Formula & Space group & Case & Method & Remark & Result & observed \\
\hline
K₂Au₂TiTe₄ (potassium gold titanium telluride) & #21 & - & hybrid DFT (HSE06) & - & theoretical band gap 0.89 eV & - \\
Mn-Ir-Al compound MnIr₂Al₄ & #166 & - & r²SCAN+rVV10 & - & density of states within about 0.2 eV of the Fermi level 0.261 states/eV per atom; spin polarisation near the Fermi level -25.99 %; largest spin moment on one atom 3.512 μB & - \\
Ti-Cu compound TiCu₃ & #221 & using the TiPd₃ cell parameters & hybrid DFT (HSE06) & doubtful & elastic constant C11 44.89 GPa; elastic constant C12 88.42 GPa; elastic constant C44 -50.12 GPa & - \\
Ge₂H₈N₂ & #14 & at p = 2 GPa & HSE06+D3 & - & theoretical band gap 4.18 eV & - \\
elemental chlorine & #87 & - & r²SCAN+D3(BJ) & - & volume 30.1 Å³ per atom & Cl (Cmce): volume = 28.86 Å³/atom (113 K, diffraction) \\
ordered Zn₀.₅Cd₀.₅As₄ & #2 & - & hybrid DFT (HSE06) & doubtful: it includes the strain energy of another functional's geometry & formation energy -0.07 eV per atom & - \\
Ca-Ir-Al compound Ca₂Ir₂Al & #71 & +0.75% [001] uniaxial strain & DFT (r2SCAN) & - & density of states within about 0.2 eV of the Fermi level 0.405 states/eV per atom; energy relative to the unstrained cell 0.347 meV/atom; uniaxial stress, positive in tension 0.800 GPa & - \\
TiGeO₄ & #119 & - & AM05 & - & volume 11.2 Å³ per atom & - \\
Au3AgBi2In2 & Pmm2 & - & hybrid DFT (HSE06) & - & theoretical band gap 0.00 eV & - \\
Ni₃P₂ (nickel phosphide) & #115 & +3% [100] uniaxial strain & DFT (PBEsol) & - & theoretical band gap 0.00 eV & - \\
Mg-Ga-Al compound MgGa₆Al & #123 & at p = 10 GPa & PET-OMat-S (machine-learned potential) & - & volume 16.0 Å³ per atom & - \\
ScAgHfSe4 & Imma & - & DFT (PBEsol) & - & volume 24.3 Å³ per atom & - \\
Fe-Co-Pt compound Fe₂Co₃Pt & #164 & - & DFT (PBEsol) & - & density of states within about 0.2 eV of the Fermi level 0.874 states/eV per atom; spin polarisation near the Fermi level -51.41 %; largest spin moment on one atom 2.648 μB & - \\
AgFe2SbTe4 & Aem2 & - & DFT (PBEsol) & not the ground state & volume 28.8 Å³ per atom & - \\
CaZnV₂O₇ (calcium zinc vanadium oxide) & #5 & - & PET-OMAD-S (machine-learned potential) & - & volume 13.1 Å³ per atom & - \\
Fe-Cu-Pd-Ni compound Fe₆Cu₃PdNi₂ & #123 & -2.25% biaxial (001) strain at constant perpendicular cell length & DFT (r2SCAN) & - & density of states within about 0.4 eV of the Fermi level 0.591 states/eV per atom; spin polarisation near the Fermi level -53.94 %; largest spin moment on one atom 2.976 μB; energy relative to the unstrained cell 15.53 meV/atom; mean in-plane stress, positive in tension -9.848 GPa & - \\